In the lab, InS (β, orthorhombic) shows a smallest direct gap of 2.58 eV. Within r2SCAN+D3(BJ), InS (P63/mmc) is found to have a calculated smallest direct gap of 1.225 eV.

Sr2HfZrO6 (Fm-3m) (at 10 GPa) was studied in r2SCANh, where its calculated smallest direct gap equals 5.072 eV.

Within r2SCAN, YScSi2O7 (No. 5) is found to have a calculated smallest direct gap of 5.512 eV.

Measurements on Ta2O5 (Amm2) find a band gap of 4.0 eV (powder, diffuse reflectance). Ta2O5 (tantalum(V) oxide) (No. 8) was studied in PBE, where its calculated smallest direct gap equals 3.116 eV.

Experiment gives unstrained SiC (3C, F-43m) a smallest direct gap of 6.0 eV (298 K). 51R-silicon carbide (No. 160) (+1.6% equibiaxial strain in (0001)) was studied in GFN1-xTB (tight binding), where its calculated smallest direct gap equals 3.006 eV.

Experiment gives Al0.5In0.5N (alloy, wurtzite, P63mc) an optical gap of 2.56 eV (film, sputtered on sapphire, degenerate n-type 10^20-10^21 cm-3, Burstein-Moss shifted). AlInN2 (No. 31) (-3% equibiaxial strain in (001)) was studied in PBE+D3(BJ), where its calculated smallest direct gap equals 1.062 eV.

HgCd3S3Se (No. 6) (uniaxial strain ε = -1.5% along [001]) was studied in PBEsol, where its calculated smallest direct gap equals 0.389 eV.

Within revPBE, Zn2CdMg3Se6 (No. 156) is found to have a calculated smallest direct gap of 1.338 eV.

CaC2-type barium peroxide was studied in HSE06@PBE, where its calculated smallest direct gap equals 3.888 eV.

Within PBE0@PBE, InGa7Se7S (P3m1) (+2% uniaxial strain along [11-20]) is found to have a calculated smallest direct gap of 1.918 eV.

Within HSE06+D3(BJ), a 2D form of Sn3GeSSe7 (+1% equibiaxial in-plane strain) is found to have a calculated smallest direct gap of 1.292 eV.

Experiment gives WO3 (P21/c) a smallest direct gap of 3.5 eV (direct optical gap, photoelectrochemical). α-tungstic oxide (No. 130) was studied in PBE0@PBE, where its calculated smallest direct gap equals 3.374 eV.

Within PBE, Al3AsSb2 (No. 115) is found to have a calculated smallest direct gap of 0.750 eV.

Within HSE06@PBE, B6N5P (No. 8) (+2% equibiaxial strain in (010)) is found to have a calculated smallest direct gap of 2.883 eV.

IrLiCs2C6N6 (No. 225) (+3.6% equibiaxial strain in (001)) was studied in LDA, where its calculated smallest direct gap equals 5.375 eV.

Within PBEsol, SnSi4C5 (No. 82) is found to have a calculated smallest direct gap of 2.050 eV.

Experimentally, unstrained WMoS4 (alloy, P63/mmc) has a smallest direct gap of 1.85 eV (photoluminescence). WMoS4 (No. 187) (-2% equibiaxial strain in (0001)) was studied in optB88-vdW, where its calculated smallest direct gap equals 1.678 eV.

Within HSE06@PBE, ZrHf3S4Se4 (No. 156) (+0.8% equibiaxial strain in (0001)) is found to have a calculated smallest direct gap of 1.541 eV.

As measured, YTaO4 (C2/c) has a band gap of 5.0 eV (transmittance). YTaO4 (yttrium tantalate) (No. 4) was studied in mBJ, where its calculated smallest direct gap equals 4.599 eV.

In experiments on unstrained CaSe (NaCl structure, Fm-3m), the smallest direct gap is 4.9 eV (2 K, at X). Within HSE06@PBE, CaSe (calcium selenide) (No. 225) (lattice fixed to that of CaS) is found to have a calculated smallest direct gap of 3.961 eV.

Experimentally, CdS (P63mc) has a band gap of 2.5 eV (298 K). Within PBE, CdS (cadmium(II) sulfide) (No. 160) is found to have a calculated smallest direct gap of 1.018 eV.

Experiment gives unstrained Si3N4 (γ, spinel, Fd-3m) a band gap of 5.05 eV. beta-Si3N4 (P63/m) (-0.75% uniaxial strain along [0001]) was studied in HSE06@PBE, where its calculated smallest direct gap equals 6.141 eV.

TiSiO4 (F-43m) was studied in PBE, where its calculated smallest direct gap equals 4.213 eV.

Within HSE06@PBE, Ga8TeSe7 (P3m1) (+1% uniaxial strain along [11-20]) is found to have a calculated smallest direct gap of 1.126 eV.